DFT results

At the PBEsol+D3(BJ) level, LaSF (R-3m) shows a volume of 22.0 Å³ per atom. In the lab, LaSF (P4/nmm) shows a volume of 18.96 Å³/atom (diffraction).

According to GGA-PBEsol, LiRhSe2 (R-3m) has a volume of 18.0 Å³ per atom.

According to rMS-RPBEl, NbNiSi (P4/nmm) has a volume of 13.5 Å³ per atom.

At the r2SCAN+SOC level, Pt8Ti (I4/mmm) shows a volume of 15.1 Å³ per atom. In experiments on it, the volume is 14.96 Å³/atom (diffraction).

At the GGA-PBEsol level, Hf3MnO (Pm-3m) shows a volume of 16.2 Å³ per atom.

According to GGA-PBEsol, As2Ge2ScZr (P4mm) has a volume of 18.5 Å³ per atom.

At the HSE03 level, CuInSn (R-3m) shows a volume of 21.9 Å³ per atom.

According to r²SCAN, Al2Co4InMn (Pmmm) (remark: doubtful) has a volume of 12.5 Å³ per atom.

According to r²SCAN, InGa2P2Bi (Cm) has a volume of 25.4 Å³ per atom.

According to DFT-LDA, BiSb2ScTe6 (R3m) has a volume of 31.0 Å³ per atom.

At the HSE level, Cu4YZn2 (I4/mmm) shows a volume of 15.0 Å³ per atom.

According to HSEsol, ordered Hf0.5Zr0.5RuSb (P-4m2) (+1.2% [110] uniaxial strain) has a volume of 20.2 Å³ per atom.